Calculated properties

Formula	Space group	Theory	Formation energy per atom [eV atom⁻¹]	experimental value
lanarkite-type dilead molybdate	-	HSEsol	-1.6	formation enthalpy -1274 kJ/mol (298.15 K, solution calorimetry)
Ba₂Ta₂O₇	Cmcm	hybrid DFT (HSE06)	-3.1	-
ordered Hf₀.₅Zr₀.₅O₂	P2₁/c	r2SCAN+rVV10	-3.8	-
Mg₂Te₃O₈	C2/c	HSE06+D3	-1.7	-
SbSeS₅	P1	r2SCAN+rVV10	0.0	-
CuCdGaSe3	Cm	hybrid DFT (HSE06)	-0.7	-
Ga₅P₃Te₃	Pmm2	hybrid DFT (HSE06)	-0.4	-
Ca₂₃PtHf₄O₃₂	Cmmm	DFT (r2SCAN)	-3.2	-